olivine-type Ca₂SiSe₄ | HSE | volume 29 Å³ per atom
Bi₄Ta₂O₁₁ [P1̄, triclinic] | r2SCANh | volume 14 Å³ per atom
TiTe₅ [Cmcm, orthorhombic] | rev-vdW-DF2 | volume 32 Å³ per atom
ZnCoSi₂O₆ [C2/c, monoclinic] | r2SCAN+U | volume 11 Å³ per atom
Cs₂AgZn₂ [R3̄m, rhombohedral] | r²SCAN | volume 42 Å³ per atom
Pd2HfIn [Fm-3m] | r²SCAN | volume 17 Å³ per atom
Zr₇N₈ [P1̄, triclinic] | r2SCAN+rVV10 | volume 13 Å³ per atom
MgCr₂Se₄ [C2/m, monoclinic] | r²SCAN | volume 21 Å³ per atom
NiWO4 [P2/c] | r2SCANh | volume 11 Å³ per atom [expt.: volume = 10.65 Å³/atom (diffraction)]
Ti₆O [P3̄1c, trigonal] | r²SCAN | volume 15 Å³ per atom [expt.: volume = 15.49 Å³/atom (diffraction)]
La2SnO5 [Pnma] | r2SCANh | volume 15 Å³ per atom
CoPt3O6 [Cmmm] | r2SCAN+U | volume 11 Å³ per atom